{"formula": "rhombohedral GeTe", "case": "uniaxially strained by +2.4% along [0001]", "xc": "HSE06@PBE", "remark": "doubtful: the step to a band edge, which was taken from another method's bands, may not hold here", "computed bandgap [eV]": 0.65, "expt.": "unstrained GeTe (distorted rock salt, R3m): band gap 0.6 eV"}
{"formula": "In1 Te3 V1", "sg": "P3m1", "case": "under biaxial strain of -1% in the (0001) plane", "xc": "PBE+D3(BJ)", "lattice parameter along the a axis [Å]": 4.069, "c [Å]": 10.10, "ρ [g/cm^3]": 6.287, "average nearest-neighbor distance ⟨dNN⟩ [Å]": 2.762, "minimum first-shell coordination distance d_min of Te [Å]": 2.742, "maximum distance from Te to its first-shell neighbors [Å]": 2.790}
{"formula": "Cu6SnSb", "sg": "Pmm2", "xc": "DFT-LDA", "mean density of states in a window of roughly ±0.2 eV centred on EF [states/eV per atom]": 0.222}
{"formula": "Al1 As1 In1 P1", "sg": "Pmm2", "xc": "PET-OMat-S (machine-learned potential)", "enthalpy of formation [eV/atom]": -0.37}
{"formula": "Li4TaBiNb2O12", "sg": "R3", "case": "+3% uniaxial strain along [0001], other dimensions held", "xc": "rev-vdW-DF2", "computed min. direct gap [eV]": 1.972}
{"formula": "Ba2 I1 Sb1", "sg": "P3m1", "xc": "PET-OMat-S (machine-learned potential)", "c44 [GPa]": 0.87, "Poisson's ratio from the Hill-averaged bulk and shear moduli": 0.401}
{"formula": "GeSc2SeTe3", "sg": "Imm2", "case": "at 1.5 GPa", "xc": "HSE06 hybrid DFT", "computed bandgap [eV]": 0.72}
{"formula": "Al3 As4 In5 P4", "sg": "Cm", "xc": "DFT (PBEsol)", "lattice parameter along the a axis [Å]": 17.91, "b-axis length [Å]": 4.115, "c [Å]": 13.68, "ρ [g/cm^3]": 4.542, "average nearest-neighbor distance ⟨dNN⟩ [Å]": 2.473, "angle β between the conventional lattice vectors a and c [°]": 128.5}
{"formula": "Fe1 Nb1 S4", "sg": "P-6m2", "case": "under biaxial strain of +4.5% in the (0001) plane", "xc": "rev-vdW-DF2", "mean density of states in a window of roughly ±0.2 eV centred on EF [states/eV per atom]": 0.805, "spin polarization near EF [%]": -23.77, "largest atomic spin magnetic moment [μ_B]": 1.710, "elastic strain energy [meV/atom]": 38.19, "mean in-plane normal stress in the tension-positive convention [GPa]": 7.199}
{"formula": "Ba2 Hf1 O6 Pb1", "sg": "P4/mmm", "xc": "vdW-DF-C09", "enthalpy of formation [eV/atom]": -2.83}
{"formula": "Al1 In2 O6 Sc1", "sg": "R3", "xc": "SevenNet-l3i5+D3(BJ) (machine-learned potential)", "c44 [GPa]": 79.48, "Poisson's ratio from the Hill-averaged bulk and shear moduli": 0.299, "vL (polycrystal) [km/s]": 6.925, "polycrystalline transverse sound velocity [km/s]": 3.708, "elastic Debye temperature θD [K]": 548.2}
{"formula": "Ge1 O6 Ti2 Zn1", "sg": "R3", "xc": "DFT (PBEsol)", "reciprocal of the direction-averaged inverse hole effective mass [m_e]": 4.907}
{"formula": "Ir1 Ni1 W2", "sg": "Pmm2", "xc": "MACE-MPA-0 (machine-learned potential)", "remark": "without LO-TO splitting", "ω_max(Γ) [cm⁻¹]": 181}
{"formula": "phi-AgIn2", "case": "(001) in-plane biaxial strain of +1.6%, no out-of-plane cell relaxation", "xc": "DFT (PBE)", "remark": "doubtful: the k-mesh, or the interpolation on it, may be too coarse", "mean density of states in a window of roughly ±0.2 eV centred on EF [states/eV per atom]": 0.439, "elastic strain energy [meV/atom]": 4.280, "mean in-plane normal stress in the tension-positive convention [GPa]": 1.627}
{"formula": "SnSi5C6", "sg": "Cm", "case": "-3.6% biaxial strain in the (001) plane, other dimensions held", "xc": "GFN1-xTB (tight binding)", "computed bandgap [eV]": 2.49}
{"formula": "KCuO", "sg": "P4/mmm", "xc": "MACE-MPA-0 (machine-learned potential)", "compression modulus [GPa]": 32}